Simulation summary

With r²SCAN, we obtain for AuCu3-type Pd3Y an average volume per atom of 17.2 Å³/atom. As measured, it has a volume of 16.83 Å³/atom (diffraction).